Computed values

[r²SCAN] ilmenite NaSbO3 (R-3): volume = 12.9 Å³/atom; vs experiment: volume 12.92 Å³/atom (diffraction)
[GGA-PBE] ordered In0.75Ga0.25Sb (Cm): lowest optical phonon at the zone centre (negative if imaginary) = 32.81 cm⁻¹
[GGA-PBE] Ge3Si2C (Cm), neutral Ge vacancy defect (VGe) (site 2 of 6), 36-atom cell, from the pure elements (remark: doubtful: it includes the strain energy of another functional's geometry): defect formation energy = 0.77 eV
[GGA-PBE] ReSTe (F-43m), (001) surface, 10.2 Å film: mean distance to the nearest neighbour = 2.473 Å, distance between the film's outermost nuclei = 8.253 Å, shortest distance between two atoms = 2.283 Å